| Crystal | Symmetry | Functional | Result | experimental value |
|---|---|---|---|---|
| Sr2PoO | P4/nmm | r²SCAN | high-frequency dielectric constant ε∞ (r2SCAN) 5.28 | - |
| (221)-oriented V20PtSi4C7 surface | Cmm2 | r²SCAN | surface energy 2.6 J/m² | - |
| zinc-blende ZnS | - | r2SCANh | ΔEf -1.0 eV atom⁻¹ | formation enthalpy = -206.1 kJ/mol, or -1.068 eV/atom |
| Pa2Mo | I4/mmm | r²SCAN | lowest antisite pair formation energy 1.30 eV | - |
| CaSc2O4 | Pnma | r2SCAN+rVV10 | ΔEf -3.8 eV atom⁻¹ | - |
| (110)-oriented CuCd2AlTe4 surface | I-42m | r2SCAN+rVV10 | surface energy 0.4 J/m² | - |
| 3R beta-CuSCN | - | HSE | calculated min. direct gap 3.76 eV | CuSCN (rhombohedral beta-CuSCN, R3m): smallest direct gap = 3.84 eV (film, UV-vis absorption) |
| Hf4SiC2 | Cmcm | r²SCAN | V/N 15 Å³/atom | - |